OFR2 gives Co₅Fe [Cmmm] (remark: doubtful: it includes the strain energy of another functional's geometry) an enthalpy of formation of 0.01 eV per atom. PET-OMat-S (machine-learned potential) predicts that Ta3B2 [P4/mbm] has an average volume per atom of 12.7 Å³ per atom. HSE12 gives Pb2SrCaS4 [P2/m] a calculated lowest direct bandgap of 2.634 eV. PET-OMat-S (machine-learned potential) gives VMoB2 [Cc] an enthalpy of formation of -0.68 eV per atom. rev-vdW-DF2 predicts that Fe₂Al₃ [I4/mmm] (remark: doubtful) has a density of electronic states g(E) within roughly 0.2 eV on either side of the Fermi level of 0.955 states/eV per atom. LAK gives CaNi₂AlGa [I-4m2] a density of electronic states g(E) within roughly 0.2 eV on either side of the Fermi level of 0.557 states/eV per atom. vdW-DF3-opt2 predicts that Hf₂Rh₆C [Fm-3m] has an average volume per atom of 14.1 Å³ per atom. mBJ gives MgYNO [Pca2₁] (on the lattice of MgLaNO) (remark: doubtful) a directionally averaged hole effective mass (harmonic mean) of 0.969 m_0. DFT (PBEsol) gives Ba2LuBiO6 [R-3] an enthalpy of formation of -2.48 eV per atom. HSE06 hybrid DFT gives Ti₂Cr₂CN₃ [Cmm2] (+1.5% uniaxial strain along [001], other dimensions held) a largest on-site spin moment of 2.701 Bohr magnetons. DFT-LDA gives Sn₄PbAs₂ [P1] (remark: doubtful: it includes the strain energy of another functional's geometry) an enthalpy of formation of 0.05 eV per atom. DFT (PBEsol) gives Fe₂Ni [Immm] (+2% biaxial strain in the (010) plane) a maximum distance from Ni to its first-shell neighbors of 2.662 Å and an out-of-plane strain normal to (010) of -3.034 %. r2SCAN+D3(BJ) predicts that C₁₀H₁₁NTe [P-1] (at 2 GPa) has a directionally averaged hole effective mass (harmonic mean) of 2.141 m_0. MACE-MPA-0 (machine-learned potential) predicts that W₄IrPtNi₂Al₈ [Fmm2] (remark: doubtful: it relaxed to a cell whose proportions differ from the given one's by over 8%) has an enthalpy of formation of -0.36 eV per atom. DSH gives CaMoO4 [I41/a] (at 16 GPa) a calculated lowest direct bandgap of 5.880 eV. When CaMoO4 (tetragonal scheelite, I41/a) at ambient pressure is measured, the band gap is 4.5 eV (single crystal, optical absorption). HSE06 hybrid DFT gives Mn₂FePb₃ [Cmmm] (remark: doubtful) an enthalpy of formation of 0.13 eV per atom. r2SCAN meta-GGA predicts that Ga4Al3In3P4Sb6 [Cm] (at 6 GPa) has a calculated electronic band gap of 0.49 eV. HSE06 hybrid DFT predicts that Pb₃SnHgSe₅ [R3m] has an average volume per atom of 27.6 Å³ per atom. r2SCAN+D3(BJ) predicts that crystalline borazine (BNH₂) (at 2 GPa) has a cell parameter a of 5.076 Å, a unit cell dimension c of 14.95 Å, a mass density of 1.389 g/cm3, an average nearest-neighbour interatomic distance of 1.098 Å, a minimum distance from H to its nearest neighbors of 1.008 Å and a maximum distance from H to its first-shell neighbors of 1.192 Å. In the lab, BNH2 (tetragonal, P41212) at ambient pressure shows a = 5.463, c = 16.315 Å (160 K) and a density of 1.115 g/cm³ (115 K, calculated from lattice parameters). PET-OMat-S (machine-learned potential) predicts that TiMoSiC₃ [P3m1] has an elastic stiffness c44 of 39.73 GPa, a ν (Hill average) of 0.354, an aggregate compressional wave velocity V_P of 7.510 km/s, an aggregate shear-wave velocity V_S of 3.574 km/s and a θ_D from elastic constants of 520.3 K. HSE06 hybrid DFT gives ZrNi₂Si₂ [I4/mmm] (+2% biaxial strain in the (100) plane) an average volume per atom of 13.8 Å³ per atom. When unstrained ZrNi2Si2 (I4/mmm) is measured, the volume is 13.61 Å³/atom (diffraction). TM predicts that Fe₅GaAl₂ [P4₂/mmc] (remark: doubtful: it includes the strain energy of another functional's geometry) has a configurational energy (I4/mmm ordering taken as zero) of 5.804 meV per atom. r2SCAN+D3(BJ) predicts that AgAuS [Ima2] has an E_onset (α = 10 μm⁻¹) of 1.665 eV, a spectral reflectance at 589 nm of 31.44 %, a real part of the complex refractive index at 589 nm of 3.346, an Im(ñ) at 589 nm of 0.795, a real part of the complex refractive index at 193 nm of 1.653 and an Im(ñ) at 193 nm of 1.573. r2SCAN+D3(BJ) gives FeNb₂S₆ [Cc] a density of electronic states g(E) within roughly 0.4 eV on either side of the Fermi level of 0.279 states/eV per atom, a DOS spin polarization near E_F of 6.40 %, a largest on-site spin moment of 1.555 Bohr magnetons and an E_rel (reference: Cm ordering, 67% unlike pairs) of 28.89 meV per atom.